DFT results

formula; symmetry; case; functional; remark; result; expt.
NaAgCl₂ (sodium silver chloride); P3̄m1, No. 164; biaxially strained by -1.5% in the (0001) plane; GGA-PBEsol; -; "energy relative to the unstrained cell 1.368 meV/atom; mean in-plane stress, positive in tension -0.611 GPa"; -
GeSiN₂O; Cm, No. 8; +1% strain applied along the [010] axis; GGA-PBE; doubtful; hole mass (harmonic mean over directions) 2.574 m_e; -
LaOI; P4/nmm; -; GGA-PBEsol; -; volume 25.9 Å³ per atom; volume = 26.12 Å³/atom (diffraction)
SnSb2Se2Te2; R3m; +2% uniaxial strain along [1-100]; rev-vdW-DF2; -; "lattice constant c 39.85 Å; density 6.147 g/cm³; mean distance to the nearest neighbour 2.937 Å; shortest distance from Se to its first shell of neighbours 2.840 Å; longest distance from Se to its first shell of neighbours 3.246 Å; mean transverse strain -0.664 %"; -
CoGa₂O₄ (cobalt gallium oxide); Fd3̄m, No. 227; with the lattice vectors of MnGa₂O₄; MS2; -; net magnetic moment 0.00 μB per atom; -
Ga₃Al₃PAs₅; P3m1, No. 156; -; PET-OMat-S (machine-learned potential); -; elastic constant C44 34.01 GPa; -
zinc-blende SnC; F-43m; at 4 GPa; mBJ; -; calculated smallest direct gap 1.295 eV; -
CaHBO3; P21/c; +1% biaxial strain in the (001) plane; MACE-MPA-0 (machine-learned potential); -; "energy relative to the unstrained cell 0.806 meV/atom; mean in-plane stress, positive in tension 1.151 GPa"; -
Ag-Co-Sn compound Ag₂CoSn; Pm, No. 6; ferromagnetic (010) planes stacked antiferromagnetically; GGA-PBEsol; -; "density of states within about 0.4 eV of the Fermi level 0.749 states/eV per atom; largest spin moment on one atom 1.409 μB; energy relative to the ferromagnetic start -10.47 meV per Co atom"; -
MgPbS₂ (magnesium lead sulfide); Pmmn, No. 59; +2% strain applied along the [100] axis; GGA-PBEsol; -; "lowest optical phonon at the zone centre (negative if imaginary) -67.28 cm⁻¹; mean electronic relative permittivity 9.611; long-wavelength refractive index (mean over directions) 3.100"; -
LiSbTe₂; P3̄m1, No. 164; -1% strain applied along the [0001] axis; MACE-MPA-0 (machine-learned potential); -; lowest optical phonon at the zone centre (negative if imaginary) 65.95 cm⁻¹; -
CaLaAl₂O₆ (calcium lanthanum aluminum oxide); Fm3̄m, No. 225; -; GGA-PBE; -; bulk modulus 175 GPa; -
MoReTe₄ (molybdenum rhenium telluride); P6̄m2, No. 187; -; r²SCAN; -; "density of states within about 0.2 eV of the Fermi level 0.313 states/eV per atom; spin polarisation near the Fermi level 79.09 %; largest spin moment on one atom 0.902 μB"; -
Li3Sn2Bi2; C2/m; -; PBEsol+SOC; -; calculated band gap 0.00 eV; -
Ag-Cu-Sn compound Ag₂CuSn; Pm, No. 6; -; MACE-MPA-0 (machine-learned potential); -; formation energy 0.04 eV per atom; -
In3GaTe4; I-42m; -; GGA-PBE; -; volume 32.3 Å³ per atom; -
MnGeS₂; C2/m, No. 12; -; GGA-PBE; -; "lattice constant a 6.474 Å; lattice constant b 3.735 Å; lattice constant c 6.535 Å; density 4.275 g/cm³; mean distance to the nearest neighbour 2.616 Å; β of the conventional cell 109.5 °"; -
AlOCl; Pmmn; -2% uniaxial strain along [100]; HSE06@PBE; -; calculated smallest direct gap 7.393 eV; -
VCuI₂F; C2/m, No. 12; at 3 gigapascals; GGA-PBEsol; -; "lattice constant a 7.827 Å; lattice constant b 7.329 Å; lattice constant c 7.552 Å; density 6.117 g/cm³; mean distance to the nearest neighbour 2.381 Å; shortest distance from V to its first shell of neighbours 1.957 Å"; -
matlockite PbFCl; -; biaxially strained by -2.25% in the (001) plane; GGA-PBEsol; -; "energy relative to the unstrained cell 5.448 meV/atom; mean in-plane stress, positive in tension -1.883 GPa"; -
FeWS₃Se; P3m1, No. 156; -; DFT-LDA; -; "density of states within about 0.2 eV of the Fermi level 0.521 states/eV per atom; spin polarisation near the Fermi level -41.60 %; largest spin moment on one atom 1.454 μB"; -
SnSi₂GeO₈; C2, No. 5; +1.2% strain applied along the [010] axis; PET-OMat-S (machine-learned potential); -; "energy relative to the unstrained cell 0.214 meV/atom; uniaxial stress, positive in tension 0.373 GPa"; -
CdZn₃S₂Te₂; Amm2, No. 38; ordered, space group Ima2; GGA-PBE; doubtful: it includes the strain energy of another functional's geometry; energy relative to the Cmm2 order 2.927 meV/atom; -
GaAlPSb; P3m1, No. 156; biaxially strained by +3% in the (0001) plane; PBE+D3(BJ); -; "energy relative to the unstrained cell 17.43 meV/atom; mean in-plane stress, positive in tension 3.625 GPa"; -
VNbN2; P321; -; MACE-MPA-0 (machine-learned potential); -; elastic constant C44 71.17 GPa; -
Ga₂AlAs₃ (gallium aluminum arsenide); Cc, No. 9; -; GGA-PBEsol; -; volume 22.8 Å³ per atom; -
Si₃Ge₂Sn; P3m1, No. 156; -; r²SCAN; doubtful: it includes the strain energy of another functional's geometry; formation energy 0.10 eV per atom; -
α-Ti; -; -; GGA-PBEsol; -; volume 16.7 Å³ per atom; volume = 17.66 Å³/atom (diffraction)
HfNb₂WN₂ (hafnium niobium tungsten nitride); P4mm, No. 99; -; PET-OMat-S (machine-learned potential); without LO-TO splitting; highest zone-center phonon frequency 649 cm⁻¹; -
MgMnO₂ (magnesium manganese oxide); P4/mmm, No. 123; -; PET-OMat-S (machine-learned potential); not the ground state; lowest optical phonon at the zone centre (negative if imaginary) -230.5 cm⁻¹; -
ordered GaP₀.₅Sb₀.₅; P4̄m2, No. 115; with the lattice vectors of In₂PSb; PET-OMat-S (machine-learned potential); -; "shear modulus (Hill average) 25.12 GPa; Young's modulus (Hill average) 50.61 GPa; elastic constant C11 51.92 GPa; elastic constant C12 -2.95 GPa; elastic constant C13 3.01 GPa; elastic constant C33 44.14 GPa"; -
In₂Ga₂AsPSb₂; Pm, No. 6; -; PET-OMat-S+D3(BJ) (machine-learned potential); -; elastic Debye temperature 237.7 K; -